DFT results

Compound & Symmetry & System & Functional & Formation enthalpy [eV atom⁻¹] & experiment \\
\hline
V5W5Os6 & P1 & no spin & r2SCAN meta-GGA & -0.2 & - \\
potassium barium scandium telluride KBa2ScTe4 & Cmmm & - & r2SCAN meta-GGA & -1.7 & - \\
Li3IrO4 & P-1 & - & r2SCAN meta-GGA & -1.6 & - \\
zirconium germanide Zr2Ge & I4/mcm & - & r2SCAN meta-GGA & -0.8 & - \\
sodium copper indium iodide NaCu2InI6 & C2 & - & r2SCAN+rVV10 & -0.6 & - \\
intermetallic RbSrCd4 & Imm2 & - & r2SCAN meta-GGA & -0.2 & - \\
Cr2CF2 & R3m & - & r2SCAN+rVV10 & -1.6 & - \\
Rb3Ag3As2 & R-3m & - & DFT (PBE) & -0.4 & - \\
yttrium magnesium copper silicide Y3Mg3CuSi2 & P-62m & - & r2SCAN meta-GGA & -0.6 & - \\
Cr3Co3GeAs2 & P-62m & - & DFT (PBE) & -0.2 & - \\
KBiClF7 & C2/m & - & r2SCAN meta-GGA & -2.0 & - \\
gold tantalum chloride AuTaCl7 & C2 & - & r2SCAN+D4 & -1.2 & - \\
intermetallic Ta2Os & C2/m & - & DFT (PBE) & -0.3 & - \\
U2CSe2 & Pnma & - & r2SCAN+rVV10 & -1.0 & - \\
copper zinc chloride Cu2ZnCl4 & Pmn2_1 & - & r2SCAN meta-GGA & -0.9 & - \\
Pt2Al & C2/m & - & DFT (PBE) & -0.8 & Pt2Al (Pmma): formation enthalpy -0.9121 eV/atom (quoted from the de Boer 1988 and Pretorius 1991 compilations) \\